As measured, Se (P21/c) at ambient pressure has a volume of 30.28 Å³/atom (diffraction).
Q: What does r2SCAN give for Se in C2/m (at 1.5 GPa)?
A: The atomic volume is 22.3 Å³ per atom.

Q: What does r2SCAN give for Al3Ga3In2N8 in Pm (ordered, space group Pm, 53% unlike pairs)?
A: The atomic volume is 12.0 Å³ per atom.

Experiment gives unstrained Nb2O5 (C2/c) a volume of 11.91 Å³/atom (diffraction).
Q: What does SevenNet-l3i5 (machine-learned potential) give for Nb2O5 (niobium pentoxide) in Cmmm (ε_[100] = +1.2%, uniaxial)?
A: The atomic volume is 14.5 Å³ per atom.

Q: What does PET-OMat-S (machine-learned potential) give for rhombohedral boron carbide in R-3m?
A: The atomic volume is 7.4 Å³ per atom.

Q: What does PBE give for Ta3CN2 in Amm2 (-0.5% equibiaxial strain in (001))?
A: The atomic volume is 11.7 Å³ per atom.

Task: estimate the SevenNet-l3i5 (machine-learned potential) result for AlGaO3 in Cm (+0.75% equibiaxial strain in (001)).
Answer: atomic volume 10.4 Å³ per atom

Q: What does PBEsol give for Sn4In2CuAu in P-3m1 (-2.4% equibiaxial strain in (10-10))?
A: The atomic volume is 23.9 Å³ per atom.

Q: What does PET-MAD-S 1.6 (machine-learned potential) give for V3Ta2CN4 in Cm?
A: The atomic volume is 9.6 Å³ per atom.

Experiment gives unstrained Co (P63/mmc) a volume of 11.07 Å³/atom (diffraction).
Task: estimate the PBE result for hcp cobalt in P63/mmc (-3% equibiaxial strain in (0001)).
Answer: atomic volume 10.3 Å³ per atom

Task: estimate the PBE result for Pb2Co2RuMn in P-3m1.
Answer: atomic volume 15.9 Å³ per atom

Task: estimate the PBEsol result for Zr2Hf2S7Se in Cm.
Answer: atomic volume 22.7 Å³ per atom

Q: What does r2SCAN give for GaAlAsSb in P3m1?
A: The atomic volume is 26.1 Å³ per atom.

Task: estimate the EAM (force field) result for AgAuCu2 in Pmm2 (-0.5% equibiaxial strain in (001)).
Answer: atomic volume 14.7 Å³ per atom

Q: What does PBE+U give for LiCdVO4 (lithium cadmium vanadate) in P4322?
A: The atomic volume is 12.0 Å³ per atom.

Experimentally, unstrained C (Fd-3m) has a volume of 5.67 Å³/atom (313 K, diffraction).
Q: What does MEAM (force field) give for C (carbon) in Fd-3m (-1% equibiaxial strain in (001))?
A: The atomic volume is 5.6 Å³ per atom.

Measurements on BiTe (P-3m1) find a volume of 33.94 Å³/atom (diffraction).
Q: What does PBE+D3(BJ) give for BiTe (bismuth monotelluride) in F-43m?
A: The atomic volume is 45.4 Å³ per atom.

Task: estimate the vdW-DF-cx result for PbLaLiP2 in Pmmm (-1.5% equibiaxial strain in (001)).
Answer: atomic volume 21.3 Å³ per atom

Task: estimate the PBE result for AgLaOTe in P3m1.
Answer: atomic volume 26.3 Å³ per atom

Q: What does LDA give for In2GaP3 in P3m1?
A: The atomic volume is 23.1 Å³ per atom.

Task: estimate the r2SCAN result for PtLa in Cmcm.
Answer: atomic volume 25.3 Å³ per atom

Q: What does EAM (force field) give for AlZr2 in I4/mcm (-0.8% equibiaxial strain in (001))?
A: The atomic volume is 21.3 Å³ per atom.

Task: estimate the SevenNet-l3i5 (machine-learned potential) result for MgInCH in P4/mmm.
Answer: atomic volume 12.8 Å³ per atom

Experiment gives BaMgC2O6 (R-3m) a volume of 12.21 Å³/atom (diffraction).
Task: estimate the PBEsol result for BaMgC2O6 in R-3m.
Answer: atomic volume 12.0 Å³ per atom

Task: estimate the PBEsol result for GeSi3O8 in Immm (-0.75% biaxial strain in the (001) plane).
Answer: atomic volume 8.1 Å³ per atom